DFT results

formula, space group, case, functional, remark, result, expt.
"initially bare wurtzite ZnO(10-10), after replacing 1.5 O per nm² by 2 Br each", -, 1.34 nm² cell, rev-vdW-DF2//r²SCAN+rVV10, -, "shift of the vacuum level from the unmodified surface, relative to the potential deep in the slab 0.39 eV", -
"intermediate in the aqueous cleavage of the Si-N bond of Si(NH2)-NH at a corner of the cage Si4(NH)6, whose other corners bear H (a cluster model of silicon nitride) by water (helped by H3PO4)", -, "3 further explicit waters, etchant at 1 mol/L, associative path; at this point: adduct", ωB97M-V/SMD//B3LYP-D4, -, WBI(Si–N_leaving) 0.45; net atomic charge of the silicon centre from intrinsic atomic orbitals 1.69 e; IAO charge on the leaving N -0.96 e; WBI of the newly formed Si–O bond 0.41, -
non-crystalline Si3N4 with 4.3 surface NH2 and 4.3 surface NH per square nanometer, -, "reaction HexSH → C6H13S* + H* (by S-H scission, opening one of the surface's Si-N bonds; HexSH = hexanethiol), lateral cell area 1.16 nm², under 10 Pa of gas", transition-state theory on ωB97M-V//r²SCAN+rVV10, "r2SCAN+rVV10 missed its lab check on sticking probabilities; its edge-sharing tetrahedra may be unusually reactive; one patch of a glass that a learned potential made; the product can fall back, so it assumes a further step that takes 1 s; the slab has a lower form; with estimated vibrations", "log10 of the site-normalised net rate (s⁻¹) at 150 °C, parallel reactions not considered -5.6; log10 of the site-normalised net rate (s⁻¹) at 250 °C, parallel reactions not considered -7.4; log10 of the site-normalised net rate (s⁻¹) at 350 °C, parallel reactions not considered -8.7; log10 of the site-normalised net rate (s⁻¹) at 450 °C, parallel reactions not considered -9.6", -
the gas-phase reaction MoO2Br2 + SiH(OSiH3)3 → MoH(O)(OSi(OSiH3)3)Br2, -, second reactant: a molecular model of a hydride; surface modeled: silica, ωB97X-D3(BJ), -, Hirshfeld charge at the Mo center of the product 0.78 e; Hirshfeld (stockholder) charge on the silicon atom at the site of reaction in the product 0.59 e, -
monoclinic HfO2, -, "nickel in an interstitial position, charge -1, spin 1/2, about C1 symmetry, nucleus: O with 1 Ni at 1.99 Å and 3 Hf at 2.12 to 2.16 Å, 1.99 Å from the atom with the most spin", r²SCAN on HSE06 geometries, this charge is never the stable one; in a test radical the isotropic part was over 25% off the all-electron value, isotropic hyperfine interaction with the oxygen-17 nucleus -0.94 MHz; ¹⁷O axial hyperfine parameter b with A∥ = a + 2b -0.92 MHz, -
ZnGaInO4, P2/m, "chromium substitutional on gallium, Ga and Zn ordered in rows, charge +1, spin 1, about Cs symmetry, nucleus: Zn with 4 O at 1.96 to 2.01 Å, 3.23 Å from the atom with the most spin, mean of 2 alike", HSE, the isotropic part lacks core polarization, ⁶⁷Zn HFC tensor eigenvalue of least magnitude 2.54 MHz; principal component of A(⁶⁷Zn) with the second-largest absolute value 2.63 MHz; ⁶⁷Zn principal hyperfine coupling constant (largest in magnitude) 3.22 MHz, -
CuAl2-type Mo2B, -, -, rev-vdW-DF2, -, average volume per atom 12.2 Å3/atom, volume = 12.15 Å³/atom (diffraction)
wurtzite AlN with La on 33.3% of the cation sites, -, "(0001) film at +3% biaxial strain, one quasi-random Al32La16N48 cell", r²SCAN+rVV10, -, "density 4.712 g/cm³; ω_eff,⊥ of the polar phonons (⊥ c) 364 cm^-1; effective polar optical phonon frequency parallel to the c axis 359 cm^-1", -
elementary step CH2CH* → CH2* + CH* on RhAl(110) with mixed Al/Rh termination, -, -, harmonic transition-state theory on r²SCAN+rVV10//rev-vdW-DF2, the same calculation in rev-vdW-DF2 missed its lab check on barriers; the saddle has no imaginary mode on a rigid slab, "log10 k_f(200 °C) in s⁻¹ -4.0; log10 k_f(300 °C) in s⁻¹ -1.0; log10 k_f(400 °C) in s⁻¹ 1.1; log10 of the reverse rate constant in s⁻¹ at 300 °C, per site at unit coverages 6.9", -
bare W(110), -, "ordered monolayer of the phosphonic acid C12H27O3P (R-PO(OH)2 → RPO3* + H2, R = dodecyl), 3.54 molecules per nm², 1 per cell", BEEF-vdW on rev-vdW-DF2 geometries, not checked against measurements, "average reaction energy per adsorbate (uncoated surface and gas as reference, negative = favourable) -3.77 eV; substrate work function before coating 5.06 eV", -
Cu at the [1-10]-tilt Σ11 (113) symmetric grain boundary in fcc Ir, -, "substitutional at Ir site, 8.16 solute atoms/nm²", LAK + Landauer transport, the same calculation in r2SCAN missed its lab check on pure metals' clean boundaries; may not be converged, ΔRA relative to the clean boundary 0.268 fΩ m²; specific resistance 0.566 fΩ m²; R̄ 53.1 %; area-normalized Landauer conductance 0.9388 ×10¹⁵ S/m², -
a-Al2O3 with an OH site density of 7.2 sites/nm², -, "reaction MoCl5 → MoCl4* + Cl* at a full inhibitor layer of butyl(dimethylamino)dimethylsilane (bound by SiMe2(nBu)(NMe2) + H* → SiC6H15* + C2H7N; 2.7 per nm²), less one molecule per cell,, A = 1.11 nm² per cell", rev-vdW-DF2//r²SCAN+rVV10, not checked against measurements; an unconfirmed saddle; one patch of a glass that a learned potential made; the reference layer relaxed to a lower form; the slab has a lower form, "E_TS relative to the separated reactants 0.06 eV; E_a from the adsorbed state 1.04 eV; ΔE‡ shift of the TS level by the inhibitor (inhibited − uninhibited, best site on each) 1.47 eV", -